DFT results

wurtzite CdTe, +2% biaxial strain in the (11-20) plane / SevenNet-l3i5 (machine-learned potential) (remark: without LO-TO splitting) / highest phonon wavenumber at q = 0 (without LO–TO splitting) 127 1/cm; vs observed: unstrained CdTe (F-43m): highest zone-centre phonon 141 cm⁻¹ (Raman scattering)
Cd₃In₃P₃Se₂S (Cm, no. 8) / SevenNet-l3i5 (machine-learned potential) (remark: without LO-TO splitting) / highest phonon wavenumber at q = 0 (without LO–TO splitting) 317 1/cm
AuCu₃O₂ (P2, no. 3) / PBEsol (remark: without LO-TO splitting) / highest phonon wavenumber at q = 0 (without LO–TO splitting) 661 1/cm
Y₄SbP₂Se (P2/m, no. 10) / r2SCAN (remark: without LO-TO splitting) / highest phonon wavenumber at q = 0 (without LO–TO splitting) 296 1/cm